Simulation summary

compound  space group  system  theory  remark  result  lab value
Pd2CuSn  P4/mmm  -  HSE06  -  E<sub>form</sub> -0.53 eV/atom  -
Au6Ag5  Immm  -  PBEsol  -  E<sub>form</sub> 0.00 eV/atom  -
Co4 Cu1 Pd1  P-6, #174  -0.8% [11-20] uniaxial strain  PBEsol  -  cell length a 4.378 Å; unit-cell edge length c 4.115 Å; ρ<sub>calc</sub> 9.925 g/cm^3; mean nearest-neighbor separation 2.485 Å; shortest bond length from Co to its first coordination sphere 2.464 Å; maximum first-shell bond length around cobalt 2.634 Å  -
Ni2 Pb4 Pt1  R-3m, #166  -  optB88-vdW  -  calculated energy gap 0.00 eV  -
Hg1 In4 Pd1  P4/mmm, #123  -  PBEsol  -  single-crystal elastic constant C33 72.23 GPa; single-crystal elastic constant C44 26.31 GPa; Poisson's ratio ν<sub>H</sub> in the Hill approximation 0.339; longitudinal sound velocity v<sub>l</sub> (polycrystalline) 3.146 km/s; transverse elastic wave velocity in the polycrystal 1.552 km/s; Debye temperature from elastic constants 180.3 K  -
Cd1 Mn1 S1 Se1  Pmm2, #25  spins antiparallel between neighbouring (010) planes  HSE06  -  calculated energy gap 2.10 eV  -
InGa5P2As4  Pm  -  HSE06  -  conduction-band effective mass 0.08 mₑ  -
C<sub>14</sub>H<sub>8</sub>Fe<sub>2</sub>N<sub>6</sub>O<sub>4</sub>S<sub>4</sub>  P-1, #2  at a pressure of 8 GPa  HSE06+D3  -  calculated energy gap 2.62 eV  -
In2GaAlP4  P3m1  -  PBEsol+D3(BJ)  doubtful: it includes the strain energy of another functional's geometry  E<sub>form</sub> -0.26 eV/atom  -
Ta4AuC2As  P-6m2  -  PET-MAD-S 1.6 (machine-learned potential)  -  B<sub>0</sub> 204 GPa  -
Ag1 Al1 Pd1 Zn1  P-43m, #215  -  MACE-MPA-0 (machine-learned potential)  -  B<sub>0</sub> 109 GPa  -
Ag3 Co4  R-3m, #166  -  PBEsol+DMFT  -  largest local d moment surviving at long times in the paramagnet 1.172 μ_B; maximum short-time (τ = 0) d-shell moment 1.741 μ_B; quasiparticle mass enhancement 3.242  -
Zr2PdSi2  Immm  -  LDA  -  density of states N(E) averaged over approximately E<sub>F</sub> ± 0.2 eV 0.647 states/eV per atom  -
ordered Ge<sub>0.9</sub>Sn<sub>0.1</sub>  I-4, #82  -  r2SCAN  doubtful: the gap is so narrow that the bands may be crossed or inverted  calculated lowest direct bandgap 0.112 eV  Ge0.9Sn0.1 (alloy, Fd-3m): smallest direct gap 0.53 eV (film, 59 nm, 82 K, photovoltage spectroscopy)
Ge1 In2 O6 Zn1  P4/mmm, #123  -  r2SCAN  -  cell length a 3.747 Å; unit-cell edge length c 7.757 Å; ρ<sub>calc</sub> 7.068 g/cm^3; mean nearest-neighbor separation 2.000 Å  -
Cl12 Os1 S2  C2/m, #12  -  HSE06  -  magnetic moment per atom 0.13 μ_B/atom  -
Ga6 Mn1  Cmcm, #63  -  PBEsol  -  density of states N(E) averaged over approximately E<sub>F</sub> ± 0.4 eV 0.331 states/eV per atom  -
Sc2Al3BN6  R3  -  PBEsol  -  E<sub>form</sub> -1.39 eV/atom  -
Co2CuAl  P4/mmm  -  PET-OMat-S (machine-learned potential)  -  single-crystal elastic constant C44 144.1 GPa; Poisson's ratio ν<sub>H</sub> in the Hill approximation 0.312; longitudinal sound velocity v<sub>l</sub> (polycrystalline) 5.946 km/s; transverse elastic wave velocity in the polycrystal 3.108 km/s; Debye temperature from elastic constants 459.9 K  -
C1 Ce1 P1 Ru2  Cmcm, #63  (001)-plane biaxial strain: +2.25%  PBEsol  -  cell volume per atom 15.0 Å^3/atom  -
C<sub>6</sub>H<sub>4</sub>F<sub>4</sub>Br<sub>2</sub>Bi<sub>2</sub>  P-1, #2  -  r2SCAN+D3(BJ)  -  cell volume per atom 17.5 Å^3/atom  -
Hf1 O6 Pt1 Sr2  Fm-3m, #225  -  PBEsol  -  E<sub>form</sub> -2.50 eV/atom  -
Au1 Fe1 Ni2  R-3m, #166  -  r2SCAN  -  cell volume per atom 13.1 Å^3/atom  -
K2TeO2F4  I4/m  -  PBEsol  doubtful  hole conductivity effective mass (directional harmonic mean) 7.405 mₑ  -
O5 Pb3 Si1  I4/mcm, #140  -  r2SCAN  -  conduction-band effective mass 0.59 mₑ  -
A15 Mo<sub>3</sub>Ir  -  -  r2SCAN  -  cell length a 4.975 Å; ρ<sub>calc</sub> 12.95 g/cm^3; mean nearest-neighbor separation 2.561 Å  a = 4.968 Å (A15)
Hf1 O4 Sn1  P-4m2, #115  -  r2SCAN  -  hole conductivity effective mass (directional harmonic mean) 1.700 mₑ  -
Au8 In1  I4/mmm, #139  -0.75% [110] uniaxial strain  PET-OMat-S (machine-learned potential)  -  cell volume per atom 18.3 Å^3/atom  -
NaCl-type NpTe  -  -  PBEsol+SOC  -  magnetic moment per atom 1.89 μ_B/atom  -
Cs1 Na1 O4 Os1  I-4, #82  -  r2SCAN  -  conduction-band effective mass 4.42 mₑ  -
Hg2 Mg2 S1 Se3  R3m, #160  -0.75% [1-100] uniaxial strain  r2SCAN  -  cell volume per atom 26.9 Å^3/atom  -
Ca3YNP2  Immm  -  optPBE-vdW  -  Debye temperature from elastic constants 469.5 K  -